Computed values

crystal & space group & case & functional & remark & result & measured \\
\hline
Fe1 Hf6 Ni1 & C2/m, monoclinic & point defect V$_{\mathrm{Fe}}^{×}$, 32 atoms per supercell & HSE06 & - & DOS within ~0.4 eV of E$_F$ 0.831 states/eV per atom & - \\
Cs2 Pb1 Sn2 Te4 & C2/m, monoclinic & - & PBEsol+D3 & - & directional harmonic mean hole mass ⟨1/m$_h$*⟩⁻¹ 0.436 m_0 & - \\
Mo1 P1 & P$\bar{6}$m2, hexagonal & - & PBEsol & - & DOS within ~0.4 eV of E$_F$ 0.392 states/eV per atom & - \\
Ge9 Si1 Sn2 & Cm, monoclinic & point defect Pb$_{\mathrm{Sn}}$ (next to 4 Ge), 1 in every 4 substituted & PBEsol & doubtful: it relaxed to a cell whose proportions differ from the given one's by over 8% & substitutional energy 0.68 eV & - \\
Al1 As1 Ga2 In3 N5 & Cm, monoclinic & - & PBEsol & - & DOS within ~0.4 eV of E$_F$ 0.085 states/eV per atom; mixing enthalpy with respect to Cm In$_3$Ga$_3$N$_5$As and Cm In$_3$Al$_3$N$_5$As -4.722 meV/atom & - \\
Nb2 Ta1 W8 & C2/m, monoclinic & (001) surface plane, 20.6 Å slab & N12 & - & DOS within ~0.2 eV of E$_F$ 0.630 states/eV per atom & - \\
C12 Hf3 Si6 W1 Zr2 & P31m, trigonal & - & r²SCAN & - & DOS within ~0.4 eV of E$_F$ 0.241 states/eV per atom; mixing enthalpy with respect to P3m1 HfZrSi$_2$C$_4$ and P3m1 HfWSi$_2$C$_4$ -4.458 meV/atom & - \\
Mg2 Sn2 Sr1 & Cmme, orthorhombic & point defect Al$_{\mathrm{Sn}}$ (4-fold site), 1 in every 12 substituted & PBEsol & - & unit cell dimension a 6.682 Å; b-axis lattice constant 6.686 Å; unit-cell edge length c 12.16 Å; average of the 4 shortest interatomic distances from the doping site 2.821 Å; per-atom volume change ΔV/V$_0$ -0.702 % & - \\
orthorhombic PtSi & Pnma, orthorhombic & - & r²SCAN & - & unit cell dimension a 5.617 Å; b-axis lattice constant 3.605 Å; unit-cell edge length c 5.958 Å; ρ 12.29 g/cm³; average nearest-neighbor distance 2.417 Å; minimum interatomic distance 2.417 Å & a = 5.595, b = 3.603, c = 5.932 Å (diffraction, on the paper's own axes), density 12.4 g/cm³ (MnP type) \\
Bi3 Sb1 Te4 Y8 & R$\bar{3}$m, rhombohedral & point defect B$_{\mathrm{i}}^{×}$, 32-atom host supercell, chemical potentials taken from the elemental phases & SOGGA11 & doubtful: it includes the strain energy of another functional's geometry & ΔE$_f$ 2.59 eV & - \\
Hf1 S6 Sn2 & C2/m, monoclinic & - & r2SCAN+rVV10 & - & enthalpy of formation -0.99 eV atom⁻¹ & - \\
Mo1 S5 Te3 W3 & Pm, monoclinic & point defect V$_{\mathrm{S}}^{×}$ (site 5 of 5), 24 atoms per supercell & rVV10 & - & total magnetization of the cell 0.096 μB; largest local magnetic moment (spin contribution) 0.059 μB & - \\
Al1 Ba4 H4 In3 Sn4 & P3m1, trigonal & - & MACE-MPA-0 (machine-learned potential) & - & C44 29.32 GPa; maximum zone-centre vibrational frequency of the computational cell 1280 cm⁻¹; mixing enthalpy with respect to P3m1 BaInSnH and P3m1 BaAlSnH -2.582 meV/atom; Poisson's ratio (Hill) 0.223; polycrystalline longitudinal sound velocity 3.462 km/s; polycrystalline transverse sound velocity 2.068 km/s & - \\
Ir2 Si3 Ti3 & Cmcm, orthorhombic & point defect Ag$_{\mathrm{Ir}}$, 1 in every 12 substituted & vdW-DF-cx & - & DOS within ~0.4 eV of E$_F$ 0.655 states/eV per atom & - \\
Pd1 Ta2 & P4/nmm, tetragonal & - & PET-MAD-S 1.6 (machine-learned potential) & without LO-TO splitting & maximum zone-center phonon frequency (no LO-TO splitting) 176 cm⁻¹ & - \\
B1 Ga1 N1 P1 & - & point defect V$_{\mathrm{Ga}}^{×}$ in a sheet, 32 atoms per supercell & SCAN+rVV10 & doubtful & electron work function 5.55 eV & - \\
AgCuAl2S4 & I-42m & (100) surface, 13.3 Å film & HSE06 & - & EA 4.88 eV & - \\
Y5Te & P4/mmm & (110) surface, 10.7 Å film & r2SCAN+D3(BJ) & - & surface formation energy 1.05 J m⁻² & - \\
Au3 Mg5 & P6$_3$/mcm, hexagonal & point defect Li$_{\mathrm{Mg}}$ (8-fold site), 1 in every 20 substituted & rev-vdW-DF2 & doubtful & DOS within ~0.4 eV of E$_F$ 0.318 states/eV per atom & - \\
B2 Nb3 & P4/mbm, tetragonal & - & r2SCAN+rVV10 & - & DOS within ~0.4 eV of E$_F$ 0.302 states/eV per atom & - \\
cubic perovskite RbUO$_3$ & - & - & PBE0 & - & magnetization M 0.20 μ_B/atom & - \\
Ga1 In1 P1 Sb1 & Pmm2, orthorhombic & (100) surface plane, 18.9 Å slab & SOGGA & - & EA 4.18 eV & - \\
Au2CuIn2Sn & P-4m2 & Pt substituting for Cu, 1 in 4 & HSE06 & - & substitutional energy -0.29 eV & - \\
Sn7SiGe8 & P1 & neutral F interstitial, 32-atom cell, from the pure elements & r²SCAN & doubtful & ΔE$_f$ -2.68 eV & - \\
Au1 La2 Ni4 Sb3 & P$\bar{4}$m2, tetragonal & - & r2SCAN+rVV10 & - & DOS within ~0.4 eV of E$_F$ 0.543 states/eV per atom & - \\
Mo1 Nb1 S10 Ta3 & R3m, rhombohedral & point defect V$_{\mathrm{S}}^{×}$ (site 4 of 10), 45 atoms per supercell & r2SCAN+D3(BJ) & - & average outward displacement of the defect's nearest neighbors 0.198 Å; largest displacement of a host atom 0.577 Å & - \\
TlCrO2Cl2 & Pmm2 & - & rVV10 & without LO-TO splitting & maximum zone-center phonon frequency (no LO-TO splitting) 574 cm⁻¹ & - \\
Ag1 Cu1 Sn1 Te3 & P2$_1$/m, monoclinic & (010) surface plane, 6.4 Å slab & r²SCAN & doubtful: it includes the strain energy of another functional's geometry & surface formation energy 0.31 J m⁻² & - \\
La2 O2 Sn3 Y4 & I4/mmm, tetragonal & (101) surface plane, 13.7 Å slab & HISS & - & computed energy band gap 0.00 eV & - \\
C1 Hf1 S1 Zr1 & R3m, rhombohedral & (11$\bar{2}$0) surface plane, 5.0 Å slab & r²SCAN & - & electron work function 3.46 eV & - \\
Cu1 Ru2 Sc3 & P4/mmm, tetragonal & (110) surface plane, 9.1 Å slab & LDA & doubtful & DOS within ~0.2 eV of E$_F$ 0.713 states/eV per atom & - \\
antipolar orthorhombic ZrO$_2$ & - & - & PBEsol & - & atomic volume 11.1 A^3/atom & ZrO2 (P21/c): volume 11.70 Å³/atom (diffraction) \\